Simulation summary

PET-OMAD-S (machine-learned potential) gives Ti3PtSi4 (Pm) (+2% biaxial strain in the (001) plane) a volume of 14.5 Å³ per atom.
EAM (force field) gives rhombohedral Co₂Ni₂Cu (No. 166) a volume of 11.2 Å³ per atom.
PBE predicts that tetragonal Ba₂HfS₄ (No. 139) (under biaxial strain of +0.75% in the (100) plane) has a volume of 28.1 Å³ per atom.
Measurements on unstrained BaO2 (I4/mmm) find a volume of 16.33 Å³/atom (diffraction). PBE gives tetragonal BaO2 (I4/mmm) (+1% biaxial strain in the (110) plane) a volume of 17.2 Å³ per atom.
PBE predicts that cubic Cs₂RbInF₆ (No. 225) has a volume of 22.4 Å³ per atom.
PBEsol gives cubic Ba₂TiSiO₆ (No. 225) a volume of 11.6 Å³ per atom.
PBEsol gives trigonal MgGeN₂ (No. 156) (under 6 GPa pressure) a volume of 11.5 Å³ per atom.
PBEsol predicts that B2SbAs (Pm) has a volume of 15.7 Å³ per atom.
When Rh (Fm-3m) at ambient pressure is measured, the volume is 13.75 Å³/atom (diffraction). MEAM (force field) predicts that face-centered cubic Rh (under 5 GPa pressure) has a volume of 13.5 Å³ per atom.
PET-MAD-S 1.6 (machine-learned potential) gives tetragonal Au₃In₃N₂Bi₂ (No. 99) a volume of 21.4 Å³ per atom.
RPBE+U gives orthorhombic TiSiO₄ (No. 65) a volume of 9.6 Å³ per atom.
Measurements on unstrained SiO2 (P6222) find a volume of 13.23 Å³/atom (diffraction). PBE+D3(BJ) gives beta-quartz SiO₂ (under biaxial strain of +1% in the (0001) plane) a volume of 14.0 Å³ per atom.
PBE gives PtPdSi2 (Pmc21) a volume of 15.2 Å³ per atom.
PET-MAD-S 1.6+D3(BJ) (machine-learned potential) gives tetragonal Zn₂SSe (No. 115) a volume of 20.8 Å³ per atom.
In the lab, ZrC (Fm-3m) shows a volume of 12.98 Å³/atom (298 K, diffraction). optB86b-vdW predicts that hexagonal ZrC (No. 194) has a volume of 15.3 Å³ per atom.
MACE-MPA-0 (machine-learned potential) predicts that trigonal SnSi₃O₈ (No. 156) has a volume of 19.8 Å³ per atom.
GFN1-xTB (tight binding) predicts that Bi4Se3Te3 (Pm) (+1% biaxial strain in the (001) plane) has a volume of 27.5 Å³ per atom.
As measured, ZrO2 (P21/c) has a volume of 11.74 Å³/atom (diffraction). PBE predicts that anatase-type ZrO₂ has a volume of 14.6 Å³ per atom.
PET-OMat-S (machine-learned potential) gives hexagonal LaCuSn (No. 194) a volume of 25.1 Å³ per atom.
PBE gives WSiC2 (P63mc) (-1.5% uniaxial strain along [11-20]) a volume of 11.7 Å³ per atom.
LDA predicts that hexagonal NbSnS₄ (No. 187) has a volume of 19.2 Å³ per atom.
SevenNet-l3i5 (machine-learned potential) predicts that monoclinic CdSnO₃ (No. 12) has a volume of 14.5 Å³ per atom.
PET-OMat-S (machine-learned potential) predicts that trigonal YScAl₂O₆ (No. 164) (under biaxial strain of -0.5% in the (101̄0) plane) has a volume of 11.2 Å³ per atom.
In experiments on unstrained BN (F-43m), the volume is 5.91 Å³/atom (diffraction). non-SCC DFTB (tight binding) predicts that w-BN (under biaxial strain of +1.5% in the (0001) plane) has a volume of 6.6 Å³ per atom.
PBE+U predicts that rhombohedral Mn₈TlO₁₃ (No. 148) has a volume of 11.7 Å³ per atom.
PBEsol predicts that orthorhombic InNa₃O₂ (No. 47) has a volume of 17.2 Å³ per atom.
LDA gives Hg3SeTe2 (P3m1) a volume of 32.0 Å³ per atom.
PBE predicts that L10 FePd (P4/mmm) has a volume of 13.9 Å³ per atom.
r2SCAN predicts that rhombohedral In₂Al₃P₂As₃ (No. 160) (under 8 GPa pressure) has a volume of 21.9 Å³ per atom.
PBEsol predicts that tetragonal EuBi₃ (No. 123) (under biaxial strain of +0.75% in the (001) plane) has a volume of 29.9 Å³ per atom.
r2SCAN predicts that tetragonal SnGeSeTe (No. 123) has a volume of 27.1 Å³ per atom.
MACE-MPA-0+D3(BJ) (machine-learned potential) predicts that cubic Cd₂TiSiO₆ (No. 225) has a volume of 10.3 Å³ per atom.